DFT results

NbRuAl [Cmcm] was studied in PBEsol, where its v_L (polycrystal) equals 6.316 km/s, its aggregate shear-wave velocity V_S equals 3.228 km/s and its Θ_D (elastic) equals 431.5 K.
Si7C5 [P31m, no. 157] was studied in Tersoff (force field), where its v_L (polycrystal) equals 15.60 km/s, its aggregate shear-wave velocity V_S equals 10.50 km/s and its Θ_D (elastic) equals 1510 K.
Within PBEsol, TiNi2Pt2 [C2/m, no. 12] is found to have a v_L (polycrystal) of 4.974 km/s, an aggregate shear-wave velocity V_S of 2.408 km/s and a Θ_D (elastic) of 341.2 K.
Within MACE-MPA-0 (machine-learned potential), Sc3TaO [Pm-3m, no. 221] is found to have a v_L (polycrystal) of 4.796 km/s, an aggregate shear-wave velocity V_S of 2.505 km/s and a Θ_D (elastic) of 322.9 K.
V3SnN [Pm-3m, no. 221] was studied in PET-OMAD-S (machine-learned potential), where its v_L (polycrystal) equals 6.434 km/s, its aggregate shear-wave velocity V_S equals 3.360 km/s and its Θ_D (elastic) equals 482.0 K.
RbKNaBi [F-43m, no. 216] was studied in MACE-MPA-0 (machine-learned potential), where its v_L (polycrystal) equals 2.533 km/s, its aggregate shear-wave velocity V_S equals 1.355 km/s and its Θ_D (elastic) equals 135.2 K.
LuCu4Au [F-43m] was studied in MACE-MPA-0 (machine-learned potential), where its v_L (polycrystal) equals 3.870 km/s, its aggregate shear-wave velocity V_S equals 1.987 km/s and its Θ_D (elastic) equals 270.1 K. When it is measured, the Debye temperature is 265 K (polycrystal, calorimetric, relaxation calorimetry).
Li6NO5I [F-43m, no. 216] was studied in SevenNet-l3i5 (machine-learned potential), where its v_L (polycrystal) equals 5.697 km/s, its aggregate shear-wave velocity V_S equals 3.291 km/s and its Θ_D (elastic) equals 482.9 K.
Ca4H6BrCl [C2/m, no. 12] was studied in PBEsol (remark: doubtful: it relaxed to a cell whose proportions differ from the given one's by over 8%), where its v_L (polycrystal) equals 5.610 km/s, its aggregate shear-wave velocity V_S equals 3.316 km/s and its Θ_D (elastic) equals 454.1 K.
Within PBEsol, Sr2Zn3Ge [Pmm2] is found to have a v_L (polycrystal) of 3.993 km/s, an aggregate shear-wave velocity V_S of 2.307 km/s and a Θ_D (elastic) of 263.5 K.
ordered Ba0.5Sr0.5Y2O4 [F-43m, no. 216] was studied in PBEsol, where its v_L (polycrystal) equals 5.726 km/s, its aggregate shear-wave velocity V_S equals 2.728 km/s and its Θ_D (elastic) equals 356.6 K.
Within PBEsol, Fe2GaC [C2/m] (remark: not the ground state; doubtful: it relaxed to a cell whose proportions differ from the given one's by over 8%) is found to have a v_L (polycrystal) of 5.967 km/s, an aggregate shear-wave velocity V_S of 2.734 km/s and a Θ_D (elastic) of 421.7 K.
TiMo2Zr6N3 [C2/m, no. 12] was studied in PBEsol, where its v_L (polycrystal) equals 5.900 km/s, its aggregate shear-wave velocity V_S equals 2.993 km/s and its Θ_D (elastic) equals 393.8 K.
Within PBEsol, ordered CsAuTe2.5Se0.5 [C2, no. 5] is found to have a v_L (polycrystal) of 2.023 km/s, an aggregate shear-wave velocity V_S of 1.045 km/s and a Θ_D (elastic) of 106.1 K.
Within PBEsol, ordered CdSe0.25S0.5Te0.25 [Pm, no. 6] is found to have a v_L (polycrystal) of 3.678 km/s, an aggregate shear-wave velocity V_S of 1.686 km/s and a Θ_D (elastic) of 186.9 K.
Sc3BSn [Pm-3m, no. 221] was studied in PBEsol, where its v_L (polycrystal) equals 6.433 km/s, its aggregate shear-wave velocity V_S equals 4.030 km/s and its Θ_D (elastic) equals 490.7 K.
ordered Ir2PdIn2.5Ga0.5 [I4/mmm, no. 139] was studied in PBEsol, where its v_L (polycrystal) equals 4.345 km/s, its aggregate shear-wave velocity V_S equals 2.087 km/s and its Θ_D (elastic) equals 275.8 K.
Within r2SCAN, Y4Pd3PtBi4 [P-43m, no. 215] is found to have a v_L (polycrystal) of 3.910 km/s, an aggregate shear-wave velocity V_S of 2.119 km/s and a Θ_D (elastic) of 240.8 K.
Within PET-OMAD-S (machine-learned potential), BaMgIn2 [Fm-3m] is found to have a v_L (polycrystal) of 2.890 km/s, an aggregate shear-wave velocity V_S of 1.276 km/s and a Θ_D (elastic) of 140.4 K.
Hg6SeSTe4 [C2, no. 5] was studied in PBEsol, where its v_L (polycrystal) equals 2.182 km/s, its aggregate shear-wave velocity V_S equals 1.210 km/s and its Θ_D (elastic) equals 131.7 K.
Within r2SCAN, Ta2Nb3WC4 [Pm, no. 6] is found to have a v_L (polycrystal) of 6.403 km/s, an aggregate shear-wave velocity V_S of 3.525 km/s and a Θ_D (elastic) of 502.4 K.
Mg3Ni5PdSb3 [Imm2] was studied in PBEsol, where its v_L (polycrystal) equals 4.694 km/s, its aggregate shear-wave velocity V_S equals 2.244 km/s and its Θ_D (elastic) equals 307.2 K.
Within PBEsol, LaAuZn2Al [Imm2, no. 44] is found to have a v_L (polycrystal) of 3.953 km/s, an aggregate shear-wave velocity V_S of 1.895 km/s and a Θ_D (elastic) of 234.7 K.
cubic TiS2 [Fd-3m] was studied in r2SCAN, where its v_L (polycrystal) equals 5.629 km/s, its aggregate shear-wave velocity V_S equals 3.296 km/s and its Θ_D (elastic) equals 403.1 K. In experiments on TiS2 (P-3m1), the Debye temperature is 234 K (calorimetric, from T^3 term, counting one atom per mole, low-temperature heat capacity).